{"compound": "SrRu2O6", "space_group": "P-31m", "observed": "highest zone-centre phonon 632.5 cm⁻¹ (layered hexagonal, Ru honeycomb, powder, 300 K, polarized Raman)", "method": "r²SCAN", "remark": "without LO-TO splitting", "top optical phonon [cm⁻¹]": 650}